Crystal  Symmetry  Case  Method  Remark  Result  lab value
Co<sub>6</sub>PtNi  No. 187  -1.6% uniaxial deformation along [0001]  SevenNet-l3i5 (machine-learned potential)  -  atomic volume 11.4 Å3/atom  -
MoSSe  -  isolated sheet, +6% equibiaxial in-plane strain  DFT-LDA  -  strain energy E<sub>s</sub> 96.25 meV/atom; mean normal membrane stress (tension positive) 7.755 N/m  -
MgZnO2  P4/mmm  -  DFT-LDA  -  atomic volume 9.2 Å3/atom  -
CdI2-type CoBr<sub>2</sub>  -  -  rev-vdW-DF2  -  net magnetic moment μ 0.99 μB per atom  -
TiNbO4  Cmmm  -  DFT (PBEsol)  -  cell length a 6.621 Å; lattice constant b 6.759 Å; lattice parameter c 2.952 Å; crystal density 5.149 g/cc; average nearest-neighbor distance 1.980 Å  -
CdBe3Te4  P-43m  -  DFT (PBEsol)  -  computed minimum direct energy gap 1.807 eV  -
Ge2N2O  Cmc21  -  DFT (PBEsol)  -  CBM effective mass 0.32 m_0  -
Mg<sub>2</sub>SnSiO<sub>6</sub>  No. 146  (0001) in-plane biaxial strain of +3%  r2SCAN meta-GGA  -  strain energy E<sub>s</sub> 24.70 meV/atom; average in-plane stress (tensile positive) 12.86 GPa  -
MgCu<sub>2</sub>ZnO<sub>4</sub>  No. 47  -  DFT (PBEsol)  -  density of electronic states g(E) within roughly 0.2 eV on either side of the Fermi level 0.358 states/eV per atom  -
CdHgZn<sub>2</sub>S<sub>4</sub>  No. 156  4 GPa  DFT (PBE)  -  atomic volume 21.9 Å3/atom  -
CaGa<sub>2</sub>S<sub>4</sub>  No. 66  -0.75% uniaxial deformation along [100]  DFT (PBEsol)  -  largest Ca–ligand distance in the first coordination shell 3.006 Å; strain averaged over the two transverse directions 0.171 %  -
FeNi<sub>3</sub>CuAl<sub>3</sub>  No. 99  -  PET-OMat-S (machine-learned potential)  -  Hill-averaged shear modulus G<sub>H</sub> 68.61 GPa; polycrystalline Young's modulus (Hill) 180.9 GPa; elastic modulus C<sub>11</sub> 198.9 GPa; elastic modulus C<sub>12</sub> 163.3 GPa; elastic modulus C<sub>13</sub> 133.4 GPa; elastic modulus C<sub>33</sub> 235.5 GPa  -
BaPbHf2O6  P4/mmm  -  DFT (PBEsol)  -  cell length a 4.135 Å; lattice parameter c 8.265 Å; crystal density 9.372 g/cc; average nearest-neighbor distance 2.233 Å  -
InS  No. 194  -  rev-vdW-DF2  -  atomic volume 27.0 Å3/atom  InS (Pnnm): volume 23.29 Å³/atom (diffraction)
Sr<sub>2</sub>CeWS<sub>6</sub>  No. 123  -  r2SCAN meta-GGA  doubtful: it includes the strain energy of another functional's geometry  formation energy from the elements -1.42 eV/atom  -
FeGe2  Fmmm  -2% biaxial strain in the (110) plane  DFT (PBEsol)  -  largest Fe–ligand distance in the first coordination shell 2.515 Å; (110) out-of-plane strain 1.124 %  -